Computed values

At the EAM (force field) level, a (010) slab of Ag<sub>2</sub>CuAl<sub>2</sub> (Immm) (thickness t = 3.9 Å) shows a surface energy γ of 1.17 J/m2.

At the PBEsol level, a (001) slab of PdNi<sub>5</sub> (P2/m) (thickness t = 6.1 Å) shows a surface energy γ of 2.40 J/m2.

According to non-SCC DFTB (tight binding), a (100) slab of α-cristobalite silicon dioxide (thickness t = 5.1 Å) has a surface energy γ of 0.88 J/m2. When SiO2 (amorphous) is measured, the mean surface energy is 0.26 J/m² (296 K, total surface energy, anhydrous, heat of solution).

At the r2SCAN level, Ta<sub>Hf</sub> in TiHfCN (R3m) (1 out of 7) shows a unit-cell parameter a of 3.136 Å, a unit-cell parameter c of 15.33 Å, an average distance from the dopant site to its 6 nearest neighbors of 2.219 Å and a per-atom volume change ΔV/V<sub>0</sub> of -0.718 %.

At the LDA level, Ta<sub>2</sub>VN<sub>3</sub> (P3) shows a DOS near E<sub>F</sub> (about ±0.4 eV) of 0.198 states/eV per atom.

At the PBE level, InAl<sub>3</sub>P<sub>4</sub> (Cm) shows a mean separation ⟨d⟩ between aluminum and its 4 closest neighbors of 2.400 Å.

According to optB88-vdW, a (110) slab of rutile rhodium dioxide (thickness t = 6.3 Å) has a work function φ of 6.79 eV.

According to PBE, the (110) surface of Eu2STe (P4/mmm) (6.2 Å film) has a DOS near E<sub>F</sub> (about ±0.2 eV) of 0.548 states/eV per atom, a spin polarisation near the Fermi level of 95.88 % and a largest atomic spin magnetic moment of 6.660 Bohr magnetons.

At the RPBE level, As substituting for Se in NaInSe2 (R-3m) (1 in 14) shows a total spin moment per cell of 1 Bohr magnetons and a largest atomic spin magnetic moment of 0.296 Bohr magnetons.

According to PET-OMat-S (machine-learned potential), a (100) slab of Hg<sub>5</sub>S<sub>2</sub>Se<sub>2</sub>Te (Imm2) (thickness t = 8.7 Å) has a surface energy γ of 0.11 J/m2.

At the PBE0+D3(BJ) level, a (11-20) slab of wurtzite silver(I) bromide (thickness t = 13.1 Å) shows a computed min. direct gap of 3.450 eV. As measured, bulk AgBr (phase not stated) has a smallest direct gap of 4.44 eV (4.2 K, exciton peak plus binding energy, optical absorption).

At the EAM (force field) level, Al<sub>4</sub>NiAg<sub>3</sub> (R-3m) (remark: doubtful: it relaxed to a cell whose proportions differ from the given one's by over 8%) shows a compression modulus of 122 GPa.

At the optB86b-vdW level, a (11-20) slab of Ni2In-type MnCoGe (thickness t = 8.2 Å) shows a net spin moment of 1.22 μ_B/atom.

According to PBE, a (100) slab of Cr<sub>3</sub>GeN (P-42<sub>1</sub>m) (thickness t = 5.3 Å) (remark: doubtful) has a work function φ of 4.21 eV.

At the PBE level, neutral V<sub>F</sub> (site 1 of 3) in a sheet of CaFCl (36 atoms per supercell) (remark: doubtful) shows a work function φ of 2.74 eV.

At the SevenNet-l3i5 (machine-learned potential) level, FePt<sub>2</sub>Ni<sub>4</sub> (R-3m) shows a lowest ω<sub>opt</sub>(Γ) (< 0 if imaginary) of 41.38 cm⁻¹.

According to r2SCAN+D3(BJ), Se<sub>S</sub> (site 1 of 3) in WMoS<sub>3</sub>Te (P3m1) (1 out of 12) has a unit-cell parameter a of 3.259 Å, a unit-cell parameter c of 12.88 Å, an average distance from the dopant site to its 3 nearest neighbors of 2.540 Å and a per-atom volume change ΔV/V<sub>0</sub> of 1.095 %.

At the LDA level, Ga<sub>3</sub>AsN<sub>2</sub> (Cmc2<sub>1</sub>) (remark: doubtful: it includes the strain energy of another functional's geometry) shows an E<sub>f</sub> of -0.48 eV/atom.

At the PW91 level, a (11-20) slab of WC-type niobium mononitride (P-6m2) (thickness t = 5.9 Å) shows a DOS near E<sub>F</sub> (about ±0.2 eV) of 0.604 states/eV per atom.

According to LDA, Hf<sub>3</sub>Ti<sub>3</sub>O (Cm) has a DOS near E<sub>F</sub> (about ±0.4 eV) of 0.877 states/eV per atom.

At the PBEsol level, Ta<sub>2</sub>NbN<sub>3</sub> (P3) shows a DOS near E<sub>F</sub> (about ±0.4 eV) of 0.115 states/eV per atom.

At the PBE level, a (11-20) slab of CdZnSe<sub>2</sub> (P3m1) (thickness t = 8.2 Å) shows a computed band-gap energy of 1.82 eV. In the lab, bulk CdZnSe2 (alloy, F-43m) shows a band gap of 2.1 eV (experimental value quoted from Adachi's 2009 compilation).

According to MACE-MPA-0 (machine-learned potential), Ag<sub>Pd</sub> in CaPdBr<sub>6</sub> (R-3) (1 out of 4) has an energy of substitution of 1.11 eV.

At the PBEsol level, Al<sub>Zn</sub> in BeZnO<sub>2</sub> (I-42d) (1 out of 8) shows an energy of substitution of -1.27 eV.